Calculated properties

## C15 Laves phase TaV2, +2% uniaxial strain along [001], other dimensions held
MACE-MPA-0 (machine-learned potential) results
strain energy per atom: 6.558 meV per atom
stress along the uniaxial loading direction (positive for tension): 6.749 GPa

## hcp Co
DFT (PBE) results
cell volume per atom: 10.8 Å3/atom
observed: volume = 11.08 Å³/atom (diffraction)

## Al2BN3 (space group P3m1), at 2 GPa
PET-OMat-S (machine-learned potential) results
cell volume per atom: 9.1 Å3/atom

## cubic Lu2Ge2O7
MACE-MPA-0 (machine-learned potential) results
longitudinal sound speed in the polycrystalline material: 6.575 km s⁻¹
speed of sound (shear waves, polycrystal): 3.722 km s⁻¹
Debye temperature from elastic constants: 554.1 K

## Ge7C3 (space group Imm2)
PBE+SOC results
remark: doubtful: it includes the strain energy of another functional's geometry
E_f: 0.51 eV per atom

## wurtzite BeS (space group P63mc)
MACE-MPA-0+D3(BJ) (machine-learned potential) results
cell volume per atom: 14.3 Å3/atom

## NbMoC2 (space group Pmm2), -0.5% biaxial strain in the (001) plane
DFT-LDA results
density of states N(E) averaged over approximately E_F ± 0.2 eV: 0.613 states/eV per atom
mean Fermi velocity ⟨v_F⟩: 3.683 10⁵ m/s
strain energy per atom: 1.161 meV per atom
direction-averaged in-plane stress σ_ip (positive for tension): -3.518 GPa

## Zr4Co7Ge6 (space group Im-3m), -3% uniaxial strain along [001]
DFT (PBE) results
theoretical E_g: 0.00 eV

## simple cubic Bi (space group Pm-3m)
r2SCAN meta-GGA results
cell volume per atom: 34.5 Å3/atom
observed: Bi (R-3m): volume = 35.07 Å³/atom (78 K, diffraction)

## LaYH6O6 (space group P-6), +2.4% biaxial strain in the (0001) plane
MS2 results
electron band mass: 0.58 m_0

## Cs2CdHgCl6 (space group Fm-3m)
r2SCAN meta-GGA results
remark: doubtful
hole effective mass (harmonic mean over directions): 0.595 m_0

## Sr2SnHfO6 (space group P4/mmm)
SevenNet-0 (machine-learned potential) results
cell volume per atom: 14.1 Å3/atom

## In2STe2 (space group R3m)
DFT-LDA results
cell volume per atom: 26.5 Å3/atom

## W4S3Se5 (space group P3m1)
DFT-LDA results
electron band mass: 0.36 m_0

## TaRuNiCo (space group Pmmm)
DFT-LDA results
E_f: -0.29 eV per atom

## LaBiS3 (space group P3m1), on the lattice of LaYS3
HSE06@PBE results
theoretical E_g: 2.16 eV

## AlB2As3 (space group P-6m2), at 2 GPa
PBE+D3(BJ) results
density of states N(E) averaged over approximately E_F ± 0.4 eV: 0.259 states/eV per atom

## InSe, sheet
DFT (PBE) results
EA: 4.58 eV

## RuCu4 (space group R-3m), on the lattice of NiCu4
MS2 results
density of states N(E) averaged over approximately E_F ± 0.2 eV: 0.576 states/eV per atom

## Nb2Sn2S6TeSe (space group P3m1)
rVV10 results
cell volume per atom: 23.4 Å3/atom

## BaSrAu10 (space group P6/mmm), -0.8% uniaxial strain along [0001]
WC results
remark: doubtful: it includes the strain energy of another functional's geometry
strain energy per atom: 1.339 meV per atom

## PbCdS2 (space group P3m1), at 2 GPa
DFT (PBEsol) results
electron band mass: 0.38 m_0

## BaTe2 (space group I4/mcm), +2% biaxial strain in the (001) plane, other dimensions held
DFT (PBE) results
theoretical E_g: 0.42 eV

## PbSe, 2D sheet, -2% biaxial strain in its plane
LAK results
remark: doubtful
electron band mass: 0.14 m_0

## InGaAlN3 (space group P3m1)
DFT (PBE) results
remark: doubtful
hole effective mass (harmonic mean over directions): 0.358 m_0

## hexagonal ZnTe (space group P63mc)
DFT (PBEsol) results
elastic tensor component C33: 101.1 GPa
elastic tensor component C44: 19.68 GPa
Voigt-Reuss-Hill Poisson ratio ν_VRH: 0.295
longitudinal sound speed in the polycrystalline material: 3.784 km s⁻¹
speed of sound (shear waves, polycrystal): 2.040 km s⁻¹
Debye temperature from elastic constants: 223.8 K
observed: ZnTe (F-43m): Poisson's ratio = 0.31, longitudinal speed of sound = 3.8 km/s (298 K); ZnTe (zincblende, F-43m): Debye temperature = 223 K (from elastic constants, low-temperature limit)

## AlGa3N4 (space group Cm), Cm order with 46% unlike pairs
PBE+D3 results
remark: doubtful: it includes the strain energy of another functional's geometry
ΔE relative to the Cm ordered structure (42% unlike pairs): -1.582 meV per atom

## In2GaAlN4 (space group P3m1), -1.6% biaxial strain in the (0001) plane
MACE-MPA-0 (machine-learned potential) results
cell volume per atom: 13.2 Å3/atom

## Mg3Ag13 (space group P4mm)
EAM (force field) results
elastic tensor component C44: 37.25 GPa
Voigt-Reuss-Hill Poisson ratio ν_VRH: 0.383
longitudinal sound speed in the polycrystalline material: 3.720 km s⁻¹
speed of sound (shear waves, polycrystal): 1.619 km s⁻¹
Debye temperature from elastic constants: 208.1 K

## InScN2 (space group P3m1)
PBE+SOC results
theoretical E_g: 1.37 eV

## B5P3As2 (space group R3m), +1.5% uniaxial strain along [0001]
DFT (PBEsol) results
cell volume per atom: 12.5 Å3/atom

## CoNiGeSi (space group P21)
DFT (PBE) results
shortest center-to-vertex distance in the Si coordination polyhedron: 2.359 Å
distance from Si to its farthest first-shell neighbor: 2.879 Å